ordered W₀.₅Mo₀.₅SSe (Pm)
functional: GW (G0W0@PBE)
remark: doubtful
calculated E_g: 1.13 eV
experimental value: W0.5Mo0.5SSe (alloy, P63/mmc): optical gap = 1.74 eV (nanostructure, UV-Vis absorbance)

SnSi₂O₆ (C222), pressurized to 5 GPa
functional: PBE0@PBE
calculated E_g: 5.90 eV

B2 MnNi (Pm3̄m), fixed MnZn cell
functional: DFT (PBEsol)
calculated E_g: 0.00 eV
experimental value: unstrained MnNi (L1_0, P4/mmm): band gap = 0 eV (a metal, no gap)

Na₂H₂OS (Pm)
functional: GW (G0W0@PBE)
calculated E_g: 5.30 eV

Sr2ZrHfO6 (P4/mmm)
functional: HSE06@PBE
calculated E_g: 5.31 eV

CaF2-type CoSi₂
functional: vdW-DF2
calculated E_g: 0.00 eV

ZrSiGe₂O₈ (P1̄)
functional: DFT (PBE)
calculated E_g: 2.07 eV

InScO3 (C2/m)
functional: DFT (PBE)
calculated E_g: 2.90 eV

ordered In₀.₅Ga₀.₂₅Al₀.₂₅N (P4̄m2)
functional: SCAN
calculated E_g: 1.04 eV

rock-salt RbI (Fm-3m)
functional: RPBE
calculated E_g: 3.94 eV
experimental value: band gap = 5.8 eV

ordered Ga₀.₅Al₀.₅N (P3m1), +2% equibiaxial strain in (0001), other strain components zero
functional: HSE06@PBE
calculated E_g: 3.88 eV

SrAl₂PbO₆ (R32)
functional: DFT (PBE)
calculated E_g: 0.00 eV